First-principles data

formula; symmetry; case; theory; remark; result; measured
MAX-phase InZr₂N; -; +1.6% isotropic strain within the (0001) plane; r2SCAN; doubtful; energy difference ΔE with respect to the unstrained lattice 6.527 meV per atom; -
tetragonal ZrRhAs (zirconium rhodium arsenide); P4/nmm, No. 129; -; PBEsol+DMFT; -; theoretical band gap 0.00 eV; -
orthorhombic La-Y-Pt-Cu compound La₂Y₂PtCu₃; Pmm2, No. 25; Pmm2 ordering, 50% unlike pairs; r2SCAN; -; average volume per atom 23.5 A^3/atom; -
rhombohedral Y-Zr-Rh-Zn compound YZr₂Rh₄Zn; R-3m, No. 166; -; PET-MAD-S 1.6 (machine-learned potential); -; average volume per atom 17.1 A^3/atom; -
orthorhombic C₄H₆O₂; Fdd2, No. 43; P = 8 GPa; HSE06+D3; doubtful; hole effective mass (harmonic mean over directions) 1.677 m_0; -
2H-VS₂; -; strained +2.4% in shear between [1-100] and [0001]; rev-vdW-DF2; -; net magnetic moment μ 0.25 μB per atom; -
antiperovskite SnBa₃O; -; +3% [001] uniaxial strain; LDA; -; average volume per atom 31.2 A^3/atom; unstrained SnBa3O (Pm-3m): volume = 32.34 Å³/atom (diffraction)
orthorhombic Al₄CO₄; Cmc2₁, No. 36; -1% [100] uniaxial strain; HSE06+BSE; -; median photon energy of the optical transitions 8.603 eV; -
orthorhombic Ga₄As₃Bi; Amm2, No. 38; Amm2-ordered; r2SCAN; -; average volume per atom 24.9 A^3/atom; -
monoclinic BiSbP₂Te₆; Cm, No. 8; -; r²SCAN+D3(BJ); -; theoretical band gap 0.21 eV; -
orthorhombic Nb₂TaVGe₂ (niobium tantalum vanadium germanide); Immm, No. 71; -; MACE-MPA-0 (machine-learned potential); -; min. optical phonon freq. at Γ (imag. as negative) 87.58 1/cm; -
trigonal NaRuS₂ (sodium ruthenium sulfide); P-3m1, No. 164; -; RPA@r²SCAN; -; enthalpy of formation -0.76 eV/atom; -
triclinic C₁₈H₁₂Br₄; P-1, No. 2; P = 6 GPa; r²SCAN+D3(BJ); -; "d_max from C to its first coordination shell 1.428 Å; volume change -22.37 %"; -
phi-In₂Ag; I4/mcm, No. 140; +1.5% [110] uniaxial strain; r2SCAN; doubtful: the k-mesh, or the interpolation on it, may be too coarse; "energy difference ΔE with respect to the unstrained lattice 0.096 meV per atom; σ (uniaxial, tension positive) 0.220 GPa"; -
MoWCoAl6; P2; -; EAM (force field); without LO-TO splitting; highest Γ-point phonon frequency 306 1/cm; -
monoclinic Pb₅SnS₃TeSe₂; Cm, No. 8; -; r2SCAN; -; average volume per atom 28.8 A^3/atom; -
tetragonal Sc-Ti-Fe compound ScTi₂Fe₃; P4/mmm, No. 123; -; PBEsol; -; "a-axis lattice constant 2.951 Å; cell parameter along the c axis 8.965 Å; density 6.555 g cm⁻³; mean nearest-neighbour distance 2.529 Å"; -
orthorhombic Co-Ni-Fe compound CoNiFe₆; Cmmm, No. 65; strained +4.5% in shear between [010] and [100]; HSE06; -; net magnetic moment μ 2.51 μB per atom; -
orthorhombic Ba₃CaO₄ (barium calcium oxide); Cmmm, No. 65; -; PBEsol; -; incompressibility 83 GPa; -
rhombohedral Fe-Co-Ni compound Fe₅Co₂Ni; R3m, No. 160; -; HSE06; -; average volume per atom 12.0 A^3/atom; -
rhombohedral B₂PAs; R3m, No. 160; -1.2% isotropic strain within the (10-10) plane; WC; -; hole effective mass (harmonic mean over directions) 0.256 m_0; -
Cr2NiAu; P4/mmm; -; LDA; -; "density of states within about 0.4 eV of the Fermi energy 1.065 states/eV per atom; Hill-averaged shear modulus GH 116.7 GPa; Hill-averaged Young's modulus 296.6 GPa; highest Γ-point phonon frequency of the simulation cell 308.6 1/cm; largest local magnetic moment (spin contribution) 1.645 μ_B; magnetocrystalline anisotropy energy (MAE, easy axis positive) 0.097 meV per atom"; -
orthorhombic Ni₂Y₇TeSe; Imm2, No. 44; +1% [001] uniaxial strain, lateral dimensions fixed; HSE06; -; theoretical band gap 0.00 eV; -
orthorhombic Mn-Fe compound MnFe₃; Pmma, No. 51; +1.5% [100] uniaxial strain; PET-OMat-S (machine-learned potential); -; "energy difference ΔE with respect to the unstrained lattice 1.668 meV per atom; σ (uniaxial, tension positive) 3.187 GPa"; -